compound, symmetry, system, functional, calculated energy band gap [eV], experiment
Ca4Se3, Pm-3m, -, r2SCAN+rVV10, 0.24, -
defect chalcopyrite CdGa2Te4, -, start: r²SCAN, GW (G₀W₀@r2SCAN), 2.28, -
bütschliite K2Ca(CO3)2, -, -, DFT-HSE06, 6.40, -
Pb2EuI6, P-31m, -, DFT-HSE06, 2.73, -
CuAlSeS, Cc, -, DD-r2SCANH with spin-orbit coupling, 3.04, -
BaSrMgTeO6, P4/nmm, -, DFT-HSE06, 4.35, -
RbCu2TaSe4, Ama2, -, DFT-r2SCAN, 1.96, -
ordered Mg0.2Zn0.8Te, I-4, -, DFT-HSE06, 2.50, -
BiTaO4, P-1, -, DFT-HSE06, 4.20, "band gap 2.77 eV (powder, UV-visible diffuse reflectance)"
In5P3S3, Pmm2, -, DFT-HSE06, 1.70, -
Si-I, -, -, DD-RSH-CAM, 1.08, "band gap 1.1 eV (diamond structure, 0 K)"
Sn3WO6, P1, -, DD-r2SCANH with spin-orbit coupling, 2.19, -